Crystal & Symmetry & System & Method & Remark & Result & experiment \\
\hline
Tl₂S & P-3m1, #164 & - & vdW-DF-cx & - & calculated band gap Eg of an isolated single layer 1.39 eV & - \\
TmS & Fm-3m & - & PBE & 4f levels left out & calculated VBM–CBM gap 0.00 eV & - \\
FeO & C2/m, #12 & - & r²SCANh & - & largest local moment 3.77 μB; volume magnetization μ0M 0.28 T; energy of the lowest non-ferromagnetic order relative to the ferromagnetic state -81 meV per magnetic atom & FeO (Fm-3m): ordered moment 4.03 μB (for Fe, for the composition Fe₀.₉₉O, at 8 K, by neutron diffraction, on a powder) \\
Cs₂HgSnTe₄ & I-42m, #121 & - & r²SCAN+rVV10 & - & calculated direct gap Eg^dir 1.37 eV & - \\
Sc₄Co₇Ge₆ & Im-3m, #229 & - & r²SCAN & - & volumetric mass density 7.18 g/cc; ΔE vs. competing phases -34 meV/atom; cohesion energy 4.80 eV atom⁻¹; DOS at the Fermi level 0.30 per eV per atom & - \\
EuPdGa₂ & Cmcm, #63 & - & r²SCAN+U, with Eu²⁺ and U = 5 eV & - & electronic band gap from Hubbard-corrected r2SCAN with 4f states included 0.00 eV & - \\
Na₂NiAlO₄ & P2/m, #10 & - & r²SCAN+U & - & volumetric mass density 4.22 g/cc; ΔE vs. competing phases 25 meV/atom & - \\
LiAlP₂S₆ & P312, #149 & - & r²SCAN & - & heat of formation -0.74 eV atom⁻¹ & - \\
Ca2ReAlP2 & Ibam & - & vdW-DF3-opt2 & - & magnetic moment 0.00 μ_B/atom & - \\
FeSeBr₇ & Pc, #7 & - & r²SCAN+rVV10 & - & V/N 33.3 A^3/atom & volume 34.04 Å³/atom (diffraction) \\
orpiment (As₂S₃) & - & - & r²SCAN+D4 & - & calculated ΔE (lowest direct gap − fundamental gap, free-standing 1L) 0.17 eV; isolated-layer ionization energy IE (work function if metallic) 6.16 eV; vacuum-level shift from one side of a freestanding layer to the other 0.00 eV; calculated bandgap difference ΔEg (isolated layer minus bulk crystal) 0.43 eV; total magnetic moment per area of an isolated single layer 0 μB per nm² & - \\
SmMgSn2 & P4/mmm & - & r²SCAN & - & heat of formation -0.55 eV atom⁻¹ & - \\
CsScBr₃ & P6₃/mmc, #194 & - & r²SCAN+rVV10 & - & heat of formation -1.95 eV atom⁻¹ & - \\
LuTc₂ Laves phase & - & - & r²SCAN & - & K0 190 GPa & - \\
Mg₂ZnN₂ & P3m1, #156 & - & r²SCANh & - & calculated VBM–CBM gap 1.85 eV & - \\
MnV5O6 & Pmmm & - & r²SCAN+U & - & V/N 10.2 A^3/atom & - \\
Zr5FeSn2 & I4/mcm & - & r²SCAN & - & volumetric mass density 7.26 g/cc; ΔE vs. competing phases 30 meV/atom; cohesion energy 5.38 eV atom⁻¹; DOS at the Fermi level 0.75 per eV per atom & - \\
NaNiF₄ & I4/mcm, #140 & - & r²SCAN+U & - & V/N 11.6 A^3/atom & - \\
LaMgBeH7 & P1 & - & r²SCAN & - & heat of formation -0.35 eV atom⁻¹ & - \\
Ni₃Pd₃BAs₂ & P-62m, #189 & - & r²SCAN & - & K0 180 GPa & - \\
RbLiSi₂O₅ & Cc, #9 & - & r²SCAN & - & heat of formation -2.76 eV atom⁻¹ & - \\
Ba₂Ir₃B₂ & R-3m, #166 & no spin & r²SCAN & - & volumetric mass density 11.46 g/cc; cohesion energy 5.76 eV atom⁻¹; DOS at the Fermi level 0.47 per eV per atom & - \\
ZrGeAs & P4/nmm, #129 & - & r²SCAN & - & heat of formation -0.81 eV atom⁻¹ & - \\
KAlSi₃O₈ & Cm, #8 & - & DD-RSH-CAM & - & calculated VBM–CBM gap 10.06 eV & - \\
Ac₂NiAlO₆ & I4/mmm, #139 & - & r²SCAN+U & - & calculated direct gap Eg^dir 0.46 eV & - \\
SrCd(SeO₄)₂ & P321, #150 & - & r²SCAN & - & heat of formation -1.37 eV atom⁻¹ & - \\
SrCrF₄ & Cmc2₁, #36 & - & r²SCAN+rVV10 & - & heat of formation -3.44 eV atom⁻¹ & - \\
Ba7Rh2O11 & I4/mmm & - & r²SCAN & - & volumetric mass density 6.52 g/cc; ΔE vs. competing phases 12 meV/atom; cohesion energy 5.15 eV atom⁻¹; DOS at the Fermi level 0.26 per eV per atom & - \\
ThMnNi4 & P-62m & - & r²SCAN & - & magnetic moment 0.80 μ_B/atom & - \\
K4Ag6Se5 & Amm2 & - & PBE & - & heat of formation -0.55 eV atom⁻¹ & - \\
Sr₂TaMoO₆ & P2₁/c, #14 & - & r²SCAN & - & largest local moment 1.50 μB; volume magnetization μ0M 0.00 T; energy of the lowest non-ferromagnetic order relative to the ferromagnetic state -96.7 meV per magnetic atom & - \\
InCrO₃ & R3c, #161 & start: HSE06 & spin-polarised G0W0@HSE06 & - & E(lowest unoccupied d) − E_CBM (G₀W₀/HSE06) 0.90 eV & - \\